Computed values

Bi3AsS3Te3 (Pm) by HSE06+D3(BJ) -> V/N 26.9 A^3/atom
Li4ZrS4 (No. 121) by HSE12s -> electron effective mass m* 0.71 m_e
MnW2Co3Pt3Ni3 (P-1) by PBEsol (remark: doubtful: it relaxed to a cell whose proportions differ from the given one's by over 8%) -> E_form -0.15 eV per atom
Sc2RhAu (No. 123) by MACE-MPA-0 (machine-learned potential) -> V/N 18.2 A^3/atom
YAgTe2 (P-3m1) by LDA (remark: without LO-TO splitting) -> highest Γ-point phonon frequency 182 cm⁻¹
MgLaNO (P4/mmm) by LDA -> elastic stiffness c44 84.49 GPa, Poisson's ratio from the Hill-averaged bulk and shear moduli 0.267, polycrystalline P-wave velocity 6.538 km s⁻¹, transverse sound velocity vt of the polycrystalline aggregate 3.688 km s⁻¹, θD from elastic constants 497.8 K
Rb2KTcO4 (No. 82) by PBEsol -> theoretical bandgap energy 0.78 eV
stannite Cu2CdSnSe4 (No. 121) by HSE06 -> V/N 24.9 A^3/atom [experiment: volume 24.26 Å³/atom (diffraction)]